CdAl$_{2}$HfO$_{6}$ (No. 164), biaxial ε$_{∥}$ = +3%, (0001) plane by HSE06@PBE -> theoretical E$_{g}$ 3.39 eV
mitrofanovite Pt$_{3}$Te$_{4}$ (No. 166) by rev-vdW-DF2 -> theoretical E$_{g}$ 0.00 eV [measured: band gap 0 eV (trigonal layered mitrofanovite, metallic, no gap)]
ZnSnO$_{3}$ (zinc metastannate) (No. 148), cell parameters taken from ZnGeO$_{3}$ by HSE06@PBE -> theoretical E$_{g}$ 3.95 eV [measured: unstrained ZnSnO3 (R-3): band gap 3.7 eV (powder, optical absorption)]
ScGaN$_{2}$ (No. 156) by DFT (PBEsol) -> theoretical E$_{g}$ 2.15 eV